{"formula": "monoclinic ZnHgCd3Te5", "sg": "Cm, monoclinic", "xc": "PET-OMAD-S+D3(BJ) (machine-learned potential)", "atomic volume [Å^3/atom]": 31.7}
{"formula": "rhombohedral ordered Sn0.0625Ge0.0625Si0.875", "sg": "R3, rhombohedral", "xc": "GFN1-xTB (tight binding)", "atomic volume [Å^3/atom]": 20.5}
{"formula": "rutile GeO2", "sg": "P42/mnm", "xc": "GGA-PBE", "atomic volume [Å^3/atom]": 9.7, "measured": "volume = 9.26 Å³/atom (diffraction)"}
{"formula": "hexagonal ordered Sc0.5Al0.5N", "sg": "P-6m2, hexagonal", "case": "(11-20) surface plane, slab thickness = 3.5 Å", "xc": "DFT-LDA", "calculated VBM–CBM gap [eV]": 1.18}
{"formula": "trigonal ordered Hg0.5Zn0.5S", "sg": "P3m1, trigonal", "xc": "Stillinger-Weber (force field)", "elastic constant C44 [GPa]": 22.89}
{"formula": "AlAs", "xc": "PET-MAD-S 1.6 (machine-learned potential)", "atomic volume [Å^3/atom]": 22.9, "measured": "volume = 22.67 Å³/atom (diffraction)"}
{"formula": "Zr2CS MAX phase", "case": "neutral C-site vacancy, supercell size: 32 atoms", "xc": "GGA-PBEsol", "density of states N(E) averaged over approximately E_F ± 0.4 eV [states/eV per atom]": 0.333}
{"formula": "fluorite MgF2", "sg": "Fm-3m, cubic", "xc": "GGA-PBE", "atomic volume [Å^3/atom]": 10.3, "measured": "MgF2 (P42/mnm): volume = 10.88 Å³/atom (diffraction)"}
{"formula": "wurtzite ZnS", "sg": "P63mc", "case": "(10-10) surface, 6.6 Å film", "xc": "GGA-PBEsol", "VBM depth below vacuum [eV]": 5.97, "measured": "ZnS (phase not stated): ionisation energy = 7.5 eV (photothreshold)"}
{"formula": "tetragonal Al4Sr", "sg": "I4/mmm, tetragonal", "xc": "GGA-PBEsol", "density of states N(E) averaged over approximately E_F ± 0.4 eV [states/eV per atom]": 0.290}
{"formula": "monoclinic NiNaSe2", "sg": "C2/c, monoclinic", "case": "(001) surface plane, slab thickness = 4.9 Å", "xc": "GGA-PBE", "remark": "doubtful: it includes the strain energy of another functional's geometry", "surface energy γ [J/m^2]": 0.33}
{"formula": "rutile-type SiO2", "xc": "B3LYP", "calculated widest DOS gap near the Fermi level E_F [eV]": 8.016, "calculated ε(lowest unoccupied) − ε(highest occupied) [eV]": 8.016, "measured": "optical gap = 8.75 eV (single crystal, 290 K, optical absorption threshold)"}